{"formula": "Al₃AsSb₂", "sg": "Imm2, #44", "case": "V_Sb× defect, supercell of 30 atoms", "xc": "DFT (LDA)", "theoretical largest eigenvalue gap in the neighborhood of the Fermi level [eV]": 0.451, "theoretical energy gap between occupied and unoccupied states [eV]": 0.000}
{"formula": "Ga2PAs", "sg": "Cm", "xc": "SCAN", "theoretical largest eigenvalue gap in the neighborhood of the Fermi level [eV]": 1.369, "theoretical energy gap between occupied and unoccupied states [eV]": 1.369, "experiment": "Ga2PAs (alloy, F-43m): band gap = 2.0 eV (300 K)"}
{"formula": "ScInAl₂N₄", "sg": "P2/m, #10", "case": "In_Al× defect (site 1 of 2), supercell of 32 atoms", "xc": "PBE0", "theoretical largest eigenvalue gap in the neighborhood of the Fermi level [eV]": 3.675, "theoretical energy gap between occupied and unoccupied states [eV]": 3.675}
{"formula": "Mg₂Zn₃O₅", "sg": "Imm2, #44", "case": "N_O defect (next to 3 Mg and 1 Zn), x_N = 10%", "xc": "DFT-HSE06", "remark": "doubtful", "theoretical largest eigenvalue gap in the neighborhood of the Fermi level [eV]": 2.032, "experiment": "Zn0.6Mg0.4O (alloy, wurtzite, P63mc): optical gap = 4.35 eV (film, 298 K, approximate, excitonic absorption edge, barrier layers, optical transmittance)"}